| crystal | symmetry | case | lab value | theory | remark | result |
|---|---|---|---|---|---|---|
| Mn₂Ti Laves phase | - | - | formation enthalpy -87 kJ/mol (give or take 0.023, at 298 K, by drop calorimetry) | MACE-MPA-0 (a learned potential that was trained on PBE), at its own relaxed structure and not DFT's | - | ΔE_f -0.3 eV/atom |
| AgYbGe | P6̄2m | - | C33 39.7 GPa (hexagonal, single crystal, 4.2 K, zero field, ultrasonic phase comparison), C44 34.4 GPa (ZrNiAl type, single crystal, 4.2 K, ultrasonic phase comparison), C66 25 GPa (single crystal, 4.2 K, zero magnetic field, ultrasonic phase comparison) | BLYP | - | stiffness matrix element C33 72.4 GPa; stiffness matrix element C44 34.2 GPa; stiffness matrix element C66 19.5 GPa |
| shcherbinaite (V₂O₅) | - | - | band gap 2.2 eV (indirect) | r2SCAN+D4 | - | calculated band-gap energy 2.1 eV |
| ZnBa₂Si₂O₇ | C2/c | - | - | HSE06+D3 | of the electrons alone, at long wavelengths | index of refraction 1.70; double refraction 0.0243 |
| KB3O5 | P21/c | - | K2B6O10 (phase not stated): formation enthalpy -1107.4 kcal/mol (polycrystal, 298 K, solution calorimetry) | r2SCAN+rVV10 | - | ΔE_f -2.6 eV/atom |
| orthorhombic Sb₂Se₃ | Pnma | r2SCAN+rVV10 optimized structure | band gap 1.2 eV (orthorhombic) | r2SCAN+rVV10 with independent particles and r2SCAN+rVV10's gap, where absorption reaches 1 per μm | - | calculated optical bandgap 1.21 eV |
| rock salt CdO | - | - | formation enthalpy -61 kcal/mol (NaCl structure) | PET-MAD (a learned potential that was trained on r2SCAN), at its own relaxed structure and not DFT's | - | ΔE_f -1.3 eV/atom |
| V₂MnO₄ | Fd3̄m | - | - | BEEF-vdW | - | stiffness matrix element C33 182 GPa; stiffness matrix element C44 43.3 GPa; stiffness matrix element C66 43.3 GPa |